First-principles data

When C1 Ge1 Pb2 (Cm) (-2% (100) biaxial strain) is calculated with PBEsol, the longest distance from C to its first shell of neighbours is 2.337 Å and the strain normal to the (100) plane is 1.694 %. When Mg7 S5 Se2 (I-4m2) is calculated with PBEsol, the energy of formation is -1.35 eV per atom. When Al1 Bi1 O6 Sc2 (R3) (+2% (0001) biaxial strain) is calculated with LDA, the energy relative to the unstrained cell is 9.664 meV/atom and the mean in-plane stress, positive in tension is 7.191 GPa. When an atomically thin sheet of ordered Zr0.5Ti0.5Te2 (under an in-plane biaxial strain of -1.2%) is calculated with LDA, the work function is 5.07 eV. When Mn1 O2 S2 V1 (Pm) is calculated with PBE (remark: doubtful: it includes the strain energy of another functional's geometry), the energy of formation is -1.20 eV per atom. We ran PBEsol on ordered Ge0.5Sn0.5O2 (Cmmm) and found that its lowest optical phonon at the zone centre (negative if imaginary) is 116.4 cm⁻¹. When MgGeN2 (P21/c) (+1% biaxial strain in the (010) plane) is calculated with PET-OMAD-S (machine-learned potential), the energy relative to the unstrained cell is 1.455 meV/atom and the mean in-plane stress, positive in tension is 1.933 GPa. We ran CHGNet 0.3.0 (machine-learned potential) on Ir2 Ru1 W1 (Pmm2) (+2% [001] uniaxial strain) and found that its energy relative to the unstrained cell is 2.896 meV/atom and its uniaxial stress, positive in tension is 3.379 GPa. We ran PBE+D3(BJ) on Sc1 Te4 V1 (P-6m2) and found that its volume is 26.1 Å³ per atom. When In1 La1 N6 Sc4 (C2/m) is calculated with MACE-MPA-0+D3(BJ) (machine-learned potential), the shear modulus (Hill average) is 106.9 GPa, the Young's modulus (Hill average) is 266.1 GPa, the Poisson's ratio (Hill average) is 0.244, the longitudinal speed of sound in a polycrystal is 7.442 km/s, the transverse speed of sound in a polycrystal is 4.331 km/s and the elastic Debye temperature is 615.4 K. When an atomically thin sheet of ordered Zr0.5Ti0.5SnS4 (under an in-plane biaxial strain of -3%) is calculated with PBE, the energy relative to the unstrained cell is 20.53 meV/atom and the mean in-plane stress, positive in tension is -2.795 N/m. When C1 Si3 (P3m1) (+0.5% (0001) biaxial strain) is calculated with Tersoff (force field), the energy relative to the unstrained cell is 0.380 meV/atom and the mean in-plane stress, positive in tension is 0.849 GPa. We ran PBEsol on Pb3 S2 Se2 Zn1 (Cm) and found that its mean electron mass is 0.33 electron masses. We ran optB88-vdW on BiSbSe3 (P21/m) and found that its shear modulus (Hill average) is 20.15 GPa, its Young's modulus (Hill average) is 50.03 GPa and its Poisson's ratio (Hill average) is 0.241. When Co1 Mn1 Ni1 (P3m1) is calculated with PBE (remark: doubtful), the density of states within about 0.2 eV of the Fermi level is 1.679 states/eV per atom and the mean Fermi velocity is 2.528 10⁵ m/s. When an atomically thin sheet of arsenic(III) selenide (As2Se3) (uniaxially strained by -0.8% along a shortest lattice vector) is calculated with HSE06@PBE, the calculated band gap is 2.10 eV. We ran PBE on B2 nickel monoaluminide (Pm-3m) and found that its volume is 12.1 Å³ per atom. In the lab, it shows a volume of 11.96 Å³/atom (diffraction). We ran PBEsol on calcite-type GaBO3 (R-3c) (remark: doubtful: it includes the strain energy of another functional's geometry) and found that its energy of formation is -2.22 eV per atom. We ran PBE on rutile GeO2 (P42/mnm) (remark: doubtful; without LO-TO splitting) and found that its top optical phonon is 786 cm⁻¹. In the lab, GeO2 (P42/mnm) shows a highest zone-centre phonon of 873 cm⁻¹ (rutile-type, 300 K, micro-Raman spectroscopy). When Fe2 Mo1 Ni1 O6 (R3) is calculated with r2SCAN, the net moment is 0.60 μB per atom. We ran PBEsol on ordered InAl0.5Ga0.5Se3 (P1) and found that its mean electron mass is 0.14 electron masses. When LiGaO2 (Pna21) (-0.5% biaxial strain in the (010) plane) is calculated with mBJ, the hole mass (harmonic mean over directions) is 1.528 m_e. When Ag3 Bi2 Cu3 (Pmm2) (under biaxial strain of +3% in the (001) plane, other dimensions fixed) is calculated with vdW-DF-cx, the density of states within about 0.2 eV of the Fermi level is 0.397 states/eV per atom, the energy relative to the unstrained cell is 19.38 meV/atom and the mean in-plane stress, positive in tension is 5.330 GPa. We ran r2SCAN on Co1 Pt1 (Pm-3m) and found that its density of states within about 0.2 eV of the Fermi level is 0.813 states/eV per atom, its spin polarisation near the Fermi level is -79.42 % and its largest spin moment on one atom is 2.137 μB. Measurements on Co1 Pt1 (P4/mmm) find an ordered moment of 1.7 μB (powder, for Co, neutron diffraction). We ran r2SCAN+rVV10 on 3R-TaSe2 (R3m) (started as R3m (form 1)) and found that its density of states within about 0.2 eV of the Fermi level is 0.743 states/eV per atom and its mean Fermi velocity is 2.836 10⁵ m/s. When ordered Hf0.75Zr0.25S1.25Se0.75 (Cm) is calculated with r2SCAN+D3(BJ), the energy of formation is -1.76 eV per atom. We ran LDA on 2H-tungsten(IV) selenide (-1.2% (0001) biaxial strain) and found that its volume is 19.1 Å³ per atom. Measurements on unstrained WSe2 (P63/mmc) find a volume of 20.15 Å³/atom (diffraction). We ran PBE on Ge2 Hf1 Ni1 Si2 (F222) (under an applied pressure of 4.5 GPa) and found that its volume is 15.1 Å³ per atom. When ordered Ga0.5Al1.5O3 (Cm) is calculated with LDA, the hole mass (harmonic mean over directions) is 3.872 m_e. We ran PBEsol on rock-salt NaCl and found that its volume is 22.0 Å³ per atom. Experiment gives it a volume of 22.43 Å³/atom (diffraction). When ordered Ba0.5Sr0.5Zr0.5Ti0.5O3 (Pmm2) (-0.75% [001] uniaxial strain) is calculated with MACE-MPA-0 (machine-learned potential), the volume is 14.1 Å³ per atom. When CdZnSe2 (R3m) is calculated with PBEsol, the volume is 25.1 Å³ per atom.